Simulation summary

HSE06 hybrid DFT predicts that neutral Al_Rh (14-fold site) in YRh4Ga2Al (R-3m) (32-atom cell) has an average DOS within approximately ±0.4 eV of the Fermi level of 0.301 states/eV per atom.
r2SCAN meta-GGA predicts that Ta8Nb2MoW (I4/mmm) has an average DOS within approximately ±0.4 eV of the Fermi level of 1.105 states/eV per atom and a ΔE_mix vs. P4/mmm Ta4NbW and P4/mmm Ta4NbMo of 0.590 meV per atom.
WC predicts that La2FeAlO6 (100) (I4/m) (5.4 Å film) (remark: not the ground state) has an IP of 4.29 eV.
HSE06 hybrid DFT gives CaV4O10 (Pm) an average DOS within approximately ±0.4 eV of the Fermi level of 0.015 states/eV per atom and a largest on-site spin moment of 0.767 μB.
r2SCAN meta-GGA predicts that a (110)-oriented film of RhPt2Ni2Al5 (about 8 Å thick (on the ordered crystal's own axes), with Ir for the outermost Pt) has a WF of 4.83 eV.
r2SCAN meta-GGA predicts that manganese aluminum (100) (Pmma) (14.9 Å film) has an average DOS within approximately ±0.2 eV of the Fermi level of 0.534 states/eV per atom, a degree of spin polarisation around E_F of -35.34 % and a largest on-site spin moment of 3.799 μB.
HSE06 hybrid DFT predicts that Ag_Mg (next to 3 Mg, 1 Pd and 3 Rh) in Mg6Rh2Pd (P-3m1) (1 in 24) has a substitutional energy of 0.56 eV.
PET-OMat-S (machine-learned potential) predicts that the (100) surface of Ru4NiSi5 (C2/m) (11.7 Å film) has a surface energy of 1.37 J/m2.
DFT (PBEsol) predicts that neutral V_Hf in HfRu2In (P4/mmm) (32-atom cell) has an average DOS within approximately ±0.4 eV of the Fermi level of 0.876 states/eV per atom.
TASK gives neutral Sc_Ni (4-fold site) in ScNi6P4 (P-6m2) (33-atom cell) an average DOS within approximately ±0.4 eV of the Fermi level of 0.457 states/eV per atom.
HISS gives monoclinic ZrO2 (P21/c) a theoretical width of the largest electronic gap close to E_F of 6.115 eV and a theoretical occupied-unoccupied gap of 6.115 eV. In experiments on ZrO2 (P21/c), the band gap is 5.5 eV.
vdW-DF3-opt2 gives TaWMo2C4 (P3m1) a theoretical VBM–CBM gap of 0.00 eV.
r2SCAN meta-GGA gives neutral V_S (site 3 of 3) in BeLa3CrS7 (P63) (24-atom cell, from the pure elements) (remark: not the ground state) a defect formation energy of 2.91 eV.
HSE06 hybrid DFT gives neutral V_Cs in Cs2AuBi (Cmcm) (32-atom cell) a theoretical width of the largest electronic gap close to E_F of 1.157 eV, a theoretical occupied-unoccupied gap of 0.000 eV, a M_tot per cell of 1 μB and a largest on-site spin moment of 0.122 μB.
DFT (PBEsol) predicts that TaNbWSi6 (100) (Fmm2) (9.2 Å film) has an average DOS within approximately ±0.2 eV of the Fermi level of 0.412 states/eV per atom.
rVV10 gives ZrPt2S2Se4 (Cm) a m_h* (harmonic average over directions) of 0.576 m₀, a Voigt–Reuss–Hill shear modulus of 21.88 GPa, a Young's modulus E in the Hill approximation of 55.73 GPa and a ν_H of 0.273.